GGA-PBEsol predicts that the (10-10) surface of CuBi (space group P63/mmc) (3.8 Å film) has a mean distance to the nearest neighbour of 2.626 Å, a distance between the film's outermost nuclei of 1.990 Å and a shortest distance between two atoms of 2.545 Å.
GGA-PBEsol gives the (001) surface of rutile SnO2 (space group P42/mnm) (6.4 Å film) an ionization energy of 6.95 eV. Experiment gives SnO2 (P42/mnm) an ionisation energy of 7.9 eV (valence band maximum relative to vacuum).
HSE06@PBE predicts that the (0001) facet of alpha-quartz SiO2 (7.3 Å film) has an ionization energy of 9.83 eV. Measurements on SiO2 (amorphous) find an ionisation energy of 9.4 eV.
PET-OMat-S (machine-learned potential) gives NiPdGeSi (space group Pmm2, No. 25) a volume of 13.9 Å³/atom.
vdW-DF predicts that the (111) facet of ruthenium phosphide Ru2P (space group Fm-3m, No. 225) (12.7 Å film) (remark: doubtful: it includes the strain energy of another functional's geometry) has a surface energy of 1.64 J/m2.
vdW-DF-cx gives a neutral Ge vacancy in A15 Nb3Ge (space group Pm-3n, No. 223) (32-atom cell, Ge-rich) (remark: doubtful: it includes the strain energy of another functional's geometry) a defect formation energy of 4.80 eV.
HSE03 predicts that wurtzite AlP (space group P63mc) has a calculated band gap of 2.50 eV. In experiments on AlP (phase not stated), the band gap is 2.45 eV (approximate).
LDA predicts that a 2D sheet of manganese bismuth sulfide MnBi2S4 (space group R-3m, No. 166) (2 layers) has an electron affinity of 4.96 eV.
GGA-PBEsol predicts that the (11-20) surface of SnGe4Si (space group P3m1) (4.1 Å film, hydrogen-capped) has an ionization energy of 4.93 eV.
GGA-PBEsol predicts that Zr substituting for W (site 3 of 4) in W4MoN5 (space group Amm2) (12.5% Zr) has a density of states within about 0.4 eV of the Fermi level of 0.469 states/eV per atom.
GGA-PBEsol predicts that a neutral Si vacancy in ordered Si0.5Ge0.5 (space group Cmc2_1, No. 36) (under +2.4% of biaxial strain in the (10-10) plane, 32-atom cell, Ge-rich) has a defect formation energy of 2.77 eV.
HSE06@PBE predicts that zinc-blende BP (space group F-43m, No. 216) has a calculated band gap of 1.99 eV. Experimentally, it has a band gap of 2.0 eV (298 K).
r²SCAN predicts that substitutional As on the Si site in fluorite-type CoSi2 (1 in 16) has a density of states within about 0.4 eV of the Fermi level of 0.289 states/eV per atom.
GGA-PBEsol gives the (100) facet of yttrium scandium indium nitride YSc2InN4 (space group I-4m2, No. 119) (6.9 Å film) an electron affinity of 2.90 eV.
GGA-PBE predicts that a (11-20)-oriented slab of tantalum carbide TaC (about 8 Å thick, with Nb for the outermost Ta) (remark: doubtful) has a density of states within about 0.2 eV of the Fermi level of 0.382 states/eV per atom.
PBE+D3(BJ) predicts that ordered GaTe0.5Se0.5 (space group P3m1, No. 156) has an energy of formation of -0.42 eV/atom.
rVV10 predicts that ordered MoVSe0.5Te3.5 (space group P3m1, No. 156) has a density of states within about 0.4 eV of the Fermi level of 0.398 states/eV per atom, a spin polarisation near the Fermi level of -9.95 % and a largest spin moment on one atom of 0.950 μB.
GGA-PBE gives the (11-20) facet of SrKCO3F (space group P-6m2, No. 187) (10.5 Å film) (remark: doubtful: it includes the strain energy of another functional's geometry) a surface energy of 0.42 J/m2.
GGA-PBE gives a neutral O vacancy (site 3 of 3) in ordered Ba0.5Sr0.5NbO3 (space group P4/mmm, No. 123) (30-atom cell, from the pure elements) (remark: doubtful: it includes the strain energy of another functional's geometry) a defect formation energy of 6.07 eV.
AM05 gives Co (space group Fm-3m) a density of states within about 0.2 eV of the Fermi level of 1.162 states/eV per atom, a mean Fermi velocity of 3.691 10⁵ m/s, a spin polarisation near the Fermi level of -74.10 % and a largest spin moment on one atom of 1.604 μB. Experimentally, Co (cubic close-packed (fcc), nanocrystalline, Fm-3m) has an ordered moment of 1.8 μB (film, 21.6 nm, for Co, 300 K, SQUID magnetometry).
GGA-PBEsol gives the (11-20) facet of calcium zinc antimonide CaZn2Sb2 (space group P-3m1, No. 164) (6.6 Å film) a surface energy of 0.58 J/m2.
GGA-PBE gives a neutral Al vacancy in Ga2AlN3 (space group P3m1) (24-atom cell) (remark: doubtful) a net spin moment of the cell of 1 μB.
RPBE gives RbKBa6 (space group P-6m2) a volume of 62.0 Å³/atom.
GGA-PBE predicts that the Cs-Ag-Bi compound Cs2AgBi (space group Cmcm, No. 63) (remark: doubtful) has a mean electronic relative permittivity of 7.568 and a long-wavelength refractive index (mean over directions) of 2.751.
r²SCAN predicts that MnZnS2 (space group P4/mmm) has a density of states within about 0.4 eV of the Fermi level of 0.122 states/eV per atom, a spin polarisation near the Fermi level of 56.68 %, a largest spin moment on one atom of 4.374 μB and an energy of mixing from MnS and ZnS in the Fm-3m structure of 0.544 meV/atom.
rev-vdW-DF2 gives a sheet of Sn2SSe (space group P21/m) (2 layers) an electron affinity of 3.80 eV.
LDA gives MnFe (space group Pm-3m) a lattice constant a of 2.741 Å, a density of 8.929 g/cm³, a mean distance to the nearest neighbour of 2.374 Å and a shortest distance between two atoms of 2.374 Å.
GGA-PBEsol gives a neutral Co-on-Ta antisite in ordered Ta0.5Nb0.5Co2 (space group F-43m, No. 216) (24-atom cell) a density of states within about 0.4 eV of the Fermi level of 1.438 states/eV per atom, a spin polarisation near the Fermi level of -12.48 % and a largest spin moment on one atom of 0.975 μB.
rSCAN gives a neutral Cu vacancy (4-fold site) in strontium copper antimonide SrCu2Sb2 (space group P4/nmm, No. 129) (30-atom cell) a density of states within about 0.4 eV of the Fermi level of 0.297 states/eV per atom.
RPBE predicts that the (11-20) facet of GeS (space group R3m, No. 160) (3.8 Å film) has an ionization energy of 4.85 eV. In the lab, GeS (orthorhombic layered, Pnma) shows an ionisation energy of 5.74 eV (XPS).
WC gives the (010) facet of wolframite-type TaScO4 (11.3 Å film) a calculated smallest direct gap of 3.987 eV.
GGA-PBE predicts that the (11-20) facet of Ti2NBr (space group P-6m2, No. 187) (9.3 Å film) has a mean distance to the nearest neighbour of 2.205 Å, a distance between the film's outermost nuclei of 9.519 Å and a shortest distance between two atoms of 1.969 Å.